First-principles data

Crystal & Symmetry & Functional & Volume [Å³ per atom] & expt. \\
\hline
Rb2Tl2Se5 & C2/c & r²SCAN+rVV10 & 34.7 & - \\
Cs$_2$CoVO$_5$ & #4 & r²SCAN & 20.6 & - \\
Li$_4$Fe$_2$Zr$_2$O$_9$ & #65 & r²SCAN+U & 11.0 & - \\
fluorite-type SrCl2 & Fm-3m & r²SCAN0 & 28.3 & volume 28.23 Å³/atom (diffraction) \\
Tl$_3$SbS$_3$ & #160 & r²SCAN & 29.0 & - \\
Cs$_3$PuO$_4$(OH)$_2$·3H$_2$O & #15 & r²SCAN+rVV10 & 13.2 & volume 13.76 Å³/atom (293 K, diffraction) \\
Dy$_5$Ir$_6$Sb$_6$ & #229 & GGA-PBE & 21.1 & - \\
Na$_2$In$_3$Pb & #166 & r²SCAN & 28.7 & - \\
LiZnNiF$_6$ & #35 & r²SCAN+U & 10.8 & - \\
Ba$_2$SrInO & #123 & r²SCAN+rVV10 & 31.1 & - \\
Cs$_2$NiAs$_2$ & #71 & r²SCAN & 32.2 & - \\
Ag2Pb3Se4 & R-3m & r²SCAN+rVV10 & 26.2 & - \\
Ge1 Na2 S4 Zn1 & Pc & r²SCAN+rVV10 & 21.9 & - \\
Ge2Si7Cl & R-3m & r²SCAN+rVV10 & 21.4 & - \\
KAl(CO$_3$)$_2$ & #164 & r²SCAN+rVV10 & 13.5 & - \\
strontium titanate (SrTiO$_3$) & #74 & GGA-PBE & 12.2 & SrTiO3 (Pm-3m): volume 11.85 Å³/atom (diffraction) \\
CsRuTeO6 & Imma & r²SCAN+rVV10 & 14.5 & - \\
KMgAlH$_6$ & #139 & GGA-PBEsol & 11.7 & - \\
Mg$_2$CoFeO$_4$ & #74 & r²SCAN+U & 9.6 & - \\
YCuCl4 & Pc & r²SCAN+D4 & 24.8 & - \\
KAg$_2$VS$_4$ & #121 & GGA-PBE & 24.4 & - \\
MnFe$_2$Co & #216 & r²SCAN & 12.0 & - \\
Ir2ZnSn2 & P-3m1 & r²SCAN & 18.1 & - \\
Ca2ZnH6 & Fm-3m & r²SCAN & 10.0 & - \\
octasulfur monoxide (S$_8$O) & #36 & revPBE+D3 & 22.7 & S8O (Pca21): volume 23.66 Å³/atom (diffraction) \\
Rb$_2$LuCl$_5$ & #12 & GGA-PBE & 35.2 & - \\
Rb3I2 & R32 & rev-vdW-DF2 & 59.9 & - \\
CaGeSi$_3$ & #160 & r²SCAN & 21.6 & - \\
TmMg$_8$ & #162 & r²SCAN & 23.4 & - \\
Cs$_3$Cu$_3$As$_2$ & #166 & GGA-PBE & 31.6 & - \\
Ni7O8 & Cmmm & r²SCAN+U & 9.5 & - \\
CuThNTe & #129 & r²SCAN+D4 & 20.0 & - \\